First-principles data

Cu3N (Pm-3m, cubic) was studied in MS-B86bl, where its V/N equals 13.7 A^3/atom. Experiment gives it a volume of 13.87 Å³/atom (diffraction).
infinite-layer CaCuO2 ((110) plane strained biaxially by +0.8%) was studied in optB86b-vdW, where its calculated bandgap equals 0.00 eV. When unstrained CaCuO2 (P4/mmm) is measured, the band gap is 1.5 eV.